Computed values

1. orthorhombic AgS₃ScSr (No. 63): r2SCANh cell volume per atom 21.4 Å³/atom
2. trigonal Co₂InPdSb (No. 156): MACE-MPA-0 (machine-learned potential) Voigt–Reuss–Hill shear modulus 47.53 GPa, modulus of elasticity (Hill average) 125.8 GPa, stiffness matrix element C11 192.6 GPa, stiffness matrix element C12 119.3 GPa, stiffness matrix element C13 66.48 GPa, stiffness matrix element C33 186.0 GPa
3. orthorhombic H₄NaPo₄Rb₃ (No. 44): DFT (LDA) near-Fermi-level density of states (DOS, window half-width ≈ 0.4 eV) 0.382 states/eV per atom
4. Au7Cu (Fm-3m): DFT-HSE06 cell volume per atom 17.0 Å³/atom
5. hexagonal AlHfTi₆ (No. 187): DFT-PBEsol (remark: without LO-TO splitting) maximum zone-center phonon frequency (no LO-TO splitting) 285 1/cm
6. tetragonal ScSnY (No. 129): DFT-HSE06 incompressibility 69 GPa
7. tetragonal CaGa₃La₂ (No. 123): DFT-PBEsol near-Fermi-level density of states (DOS, window half-width ≈ 0.2 eV) 0.812 states/eV per atom, Voigt–Reuss–Hill shear modulus 25.84 GPa, modulus of elasticity (Hill average) 66.32 GPa, stiffness matrix element C11 67.37 GPa, stiffness matrix element C12 37.41 GPa, stiffness matrix element C13 44.98 GPa
8. PbS (P21/m), at 3 GPa: DFT (LDA) computed minimum direct band gap 0.431 eV; vs observed: PbS (rocksalt, Fm-3m) at ambient pressure: smallest direct gap = 0.41 eV (300 K, direct)
9. monoclinic F₈SiSr₂ (No. 12), [001] axis strained uniaxially by +1%: SevenNet-l3i5 (machine-learned potential) (remark: without LO-TO splitting) maximum zone-center phonon frequency (no LO-TO splitting) 787 1/cm
10. tetragonal Sb (antimony) (No. 123): DFT (LDA) cell volume per atom 28.8 Å³/atom; vs observed: Sb (R-3m): volume = 29.99 Å³/atom (78 K, diffraction)
11. monoclinic Cl₄InK₂Tl (No. 10): PET-OMAD-S (machine-learned potential) softest optical mode frequency at q = 0 (negative if unstable) 29.95 1/cm
12. tetragonal Ag₂PdY₃ (No. 123): PET-OMat-S (machine-learned potential) incompressibility 69 GPa